{"formula": "Ag2S4SiZn", "sg": "I-42m, #121", "xc": "PET-OMAD-S (machine-learned potential)", "enthalpy of formation [eV per atom]": -0.49}
{"formula": "L10 RhV", "xc": "r2SCAN", "enthalpy of formation [eV per atom]": -0.40}
{"formula": "TaN2F4", "sg": "P-1", "xc": "LDA", "remark": "doubtful: it includes the strain energy of another functional's geometry", "enthalpy of formation [eV per atom]": -2.13}
{"formula": "MgZnS2", "sg": "I-42d", "xc": "PBEsol", "enthalpy of formation [eV per atom]": -1.10}
{"formula": "VB3", "sg": "C2/m", "xc": "LDA", "enthalpy of formation [eV per atom]": -0.56}
{"formula": "AsBr3Sr3", "sg": "Pm-3m, #221", "xc": "r2SCAN", "enthalpy of formation [eV per atom]": -2.19}
{"formula": "GaSi", "sg": "Amm2, #38", "xc": "r2SCAN-L", "remark": "doubtful: it includes the strain energy of another functional's geometry", "enthalpy of formation [eV per atom]": 0.33}
{"formula": "AgAu3Sn", "sg": "Cm", "xc": "MACE-MPA-0 (machine-learned potential)", "enthalpy of formation [eV per atom]": -0.07}
{"formula": "ordered Sn0.5Ge0.5S0.25Se0.75", "sg": "R3m, #160", "xc": "LDA", "remark": "doubtful: it includes the strain energy of another functional's geometry", "enthalpy of formation [eV per atom]": -0.31}
{"formula": "ordered InSb0.5As0.5", "sg": "I-42d, #122", "xc": "PBEsol", "enthalpy of formation [eV per atom]": -0.13}
{"formula": "Fr2H3Rb", "sg": "I4/mmm, #139", "xc": "LDA+SOC", "enthalpy of formation [eV per atom]": -0.22}
{"formula": "Au3MgMo2", "sg": "P4/mmm, #123", "xc": "r2SCAN+SOC", "enthalpy of formation [eV per atom]": 0.03}
{"formula": "AsCu3Se4", "sg": "P-43m, #215", "xc": "PBEsol", "enthalpy of formation [eV per atom]": -0.12, "experiment": "AsCu3Se4 (I-42m): formation enthalpy -150 kJ/mol (at 298 K, by electromotive force measurements)"}
{"formula": "Ag2Ga2LaSr", "sg": "P-3m1, #164", "xc": "PBEsol", "enthalpy of formation [eV per atom]": -0.42}
{"formula": "LaRu2Zn3", "sg": "P6/mmm, #191", "xc": "SevenNet-l3i5 (machine-learned potential)", "enthalpy of formation [eV per atom]": -0.23}
{"formula": "B8 beryllium telluride", "xc": "HSE06", "remark": "doubtful: it includes the strain energy of another functional's geometry", "enthalpy of formation [eV per atom]": 0.06}
{"formula": "Al4Cu3Ni", "sg": "P4/mmm, #123", "xc": "HSE06", "enthalpy of formation [eV per atom]": -0.33}
{"formula": "O3SbY", "sg": "R3m, #160", "xc": "LAK", "enthalpy of formation [eV per atom]": -2.72}
{"formula": "CHfN2Zr2", "sg": "Imm2, #44", "xc": "r2SCAN", "enthalpy of formation [eV per atom]": -1.70}
{"formula": "ScGa2", "sg": "P6/mmm", "xc": "rSCAN", "remark": "doubtful: it includes the strain energy of another functional's geometry", "enthalpy of formation [eV per atom]": -0.62}
{"formula": "Ca2Fe3CoSi4", "sg": "C222", "xc": "rVV10", "enthalpy of formation [eV per atom]": -0.46}
{"formula": "Cu2Li2S4Ti", "sg": "I-42m, #121", "xc": "PBEsol", "enthalpy of formation [eV per atom]": -1.04}
{"formula": "ordered WVGe1.5Si2.5", "sg": "P4mm, #99", "xc": "SevenNet-l3i5 (machine-learned potential)", "enthalpy of formation [eV per atom]": -0.22}
{"formula": "Bi2MgSn", "sg": "I-42d, #122", "xc": "r2SCAN", "enthalpy of formation [eV per atom]": -0.06}